First-principles data

r²SCAN+U predicts that Mn2Fe2OsF15 (Cc) (remark: the magnetic order is undecided) has a magnetic moment per atom of 0.00 μ_B/atom.

r²SCAN+U+rVV10 predicts that Zn2Sn2O5 (P-1) (without spin polarization) has an atomic volume of 13.2 Å^3/atom.

r²SCAN, by a search for non-collinear orders predicts that FeGa3 (P63/mmc) has a total magnetization from a noncollinear calculation of 0.00 μB per formula unit.

r²SCAN+rVV10 predicts that ScInSb2 (P1) has a formation energy of -0.61 eV/atom.

DFT-r2SCAN predicts that the (001) facet of BiInO3 (bismuth indate) (Cmc2_1) has a surface energy of 0.70 J/m^2.

r²SCAN+DMFT at 600 K predicts that RuReO4 (P-42_1m) (double counting: following, bands: r2scan, kelvin: 600) has a magnetic-ion contribution to the states at the poorer edge of the DMFT gap (0 if there is no gap or a wide band sets it) of 0.00 %.

r²SCAN+rVV10 gives AgCu2PO4 (P-1) a volumetric mass density of 5.78 g cm⁻³, a decomposition energy (negative if stable) of 127 meV per atom, a cohesion energy of 4.56 eV/atom and an electronic density of states at the Fermi level N(E_F) of 0.07 per eV per atom.

DFT-HSE06 predicts that BaCaZr2O6 (R3) has a calculated electronic band gap of 5.42 eV.

DFT-r2SCAN gives indium(III) antimonide-I an atomic volume of 35.2 Å^3/atom. As measured, it has a volume of 33.85 Å³/atom (diffraction).

DFT-r2SCAN predicts that TiMo2Si(212) (P4_2/mmc) has a surface energy of 2.66 J/m^2.

DFT-HSE06 gives CdZnSe2 (I-42d) a calculated electronic band gap of 1.86 eV. When CdZnSe2 (alloy, F-43m) is measured, the band gap is 2.1 eV (experimental value quoted from Adachi's 2009 compilation).

DFT-r2SCAN gives Co2VSi (P6_3/mmc) a formation energy of -0.33 eV/atom.